Calculated properties

CrFe3 (space group P4/mmm)
functional: WC
volume: 11.1 Å³ per atom

Nb<sub>2</sub>MoRu<sub>4</sub>Ag (space group No. 123), (001) biaxial strain, ε<sub>∥</sub> = -3%, ε<sub>⊥</sub> = 0
functional: optB88-vdW
near-Fermi-level density of states (DOS, window half-width ≈ 0.2 eV): 0.775 states/eV per atom

SrMoS3 (space group Pm-3m), at 3 GPa
functional: BEEF-vdW
near-Fermi-level density of states (DOS, window half-width ≈ 0.2 eV): 0.534 states/eV per atom

ZrTiO<sub>4</sub> (space group No. 109), P = 9 GPa
functional: HSE06
computed lowest direct band-gap energy E<sub>dir</sub>: 4.229 eV
measured: ZrTiO4 (alloy, Pbcn) at ambient pressure: band gap 3.65 eV (diffuse reflectance at room temperature)

BaSrZr<sub>2</sub>O<sub>6</sub> (space group No. 123)
functional: r2SCAN
volume: 14.6 Å³ per atom

C<sub>5</sub>H<sub>3</sub>IN<sub>2</sub>O<sub>2</sub> (space group No. 1), P = 4 GPa
functional: r2SCAN+D3(BJ)
volume: 10.5 Å³ per atom

InGeTe<sub>3</sub> (space group No. 148)
functional: PET-MAD-S 1.6+D3(BJ) (machine-learned potential)
lowest q = 0 optical phonon frequency ν<sub>opt</sub> (minus sign if imaginary): 39.43 cm^-1

Sb<sub>4</sub>SSe<sub>5</sub> (space group No. 12), -2.4% (001) biaxial strain
functional: PET-MAD-S 1.6 (machine-learned potential)
volume: 28.0 Å³ per atom

chalcopyrite CuGaTe<sub>2</sub> (space group No. 122)
functional: evGW@r2SCAN
computed bandgap: 1.18 eV
measured: band gap 1.18 eV (chalcopyrite)

YLuAl₂O₆ (space group P3̄m1)
functional: PBEsol
formation energy per atom: -3.35 eV/atom

Ca<sub>3</sub>MgZn<sub>2</sub>N<sub>2</sub>As<sub>2</sub> (space group No. 6)
functional: r2SCAN+D4
computed bandgap: 0.90 eV

Sr3PtAl2InSn2 (space group Amm2)
functional: PET-OMAD-S (machine-learned potential)
formation energy per atom: -0.61 eV/atom

2H-WS2 (space group P63/mmc)
functional: rev-vdW-DF2
computed bandgap: 0.96 eV
measured: band gap 1.4 eV (layered van der Waals crystal, 300 K, ionic liquid-gated ambipolar transistor transfer curves)

Hf2Ir2Zn (space group P4/mbm)
functional: PBEsol
volume: 17.6 Å³ per atom

YScAu<sub>2</sub>Si<sub>2</sub> (space group No. 156)
functional: r2SCAN
remark: doubtful: the average over energy may be far from the value at the Fermi level itself, and can even change the other way
near-Fermi-level density of states (DOS, window half-width ≈ 0.2 eV): 0.465 states/eV per atom

GeSb<sub>2</sub>S<sub>2</sub>Te<sub>2</sub> (space group No. 44)
functional: PET-OMAD-S (machine-learned potential)
lowest q = 0 optical phonon frequency ν<sub>opt</sub> (minus sign if imaginary): -107.7 cm^-1

La<sub>2</sub>Mn<sub>2</sub>O<sub>5</sub> (space group No. 55)
functional: r2SCAN
volume: 12.9 Å³ per atom

HfAg3 (space group Pm-3m)
functional: WC
near-Fermi-level density of states (DOS, window half-width ≈ 0.2 eV): 1.181 states/eV per atom
Fermi velocity averaged over the Fermi surface: 3.314 10⁵ m/s

CCl3F3Ge (space group C2/m), on the lattice of CCl3F3Si
functional: HSE06+D3
remark: doubtful
directional harmonic mean hole mass ⟨1/m<sub>h</sub>*⟩⁻¹: 4.327 m₀

Ca<sub>2</sub>Co<sub>2</sub>SiN (space group No. 71), -1% (010) biaxial strain
functional: MACE-MPA-0 (machine-learned potential)
ΔE vs. the undeformed cell: 1.417 meV atom⁻¹
average in-plane stress (σ<sub>xx</sub> + σ<sub>yy</sub>)/2 (tensile > 0): -1.429 GPa

TaRhCu<sub>4</sub> (space group No. 216)
functional: LDA
near-Fermi-level density of states (DOS, window half-width ≈ 0.2 eV): 0.335 states/eV per atom

InGaS3 (space group Cmc21), +1% uniaxial strain along [001], other dimensions held
functional: r2SCAN+D3(BJ)
mean NN distance: 2.333 Å
shortest In–neighbor distance in the first coordination shell: 2.548 Å
distance from In to its farthest first-shell neighbor: 2.682 Å

Ba<sub>4</sub>Au<sub>2</sub>BiP (space group No. 47)
functional: HSE06
computed bandgap: 0.16 eV

Mn<sub>2</sub>FeGe<sub>3</sub> (space group No. 65)
functional: PBEsol
calculated density: 7.440 g/cc
mean NN distance: 2.462 Å
unit-cell edge length a: 5.014 Å
unit-cell parameter b: 8.538 Å
c-axis length: 3.999 Å
⟨d<sub>NN</sub>⟩ (Ge site, 6-fold coordination): 2.470 Å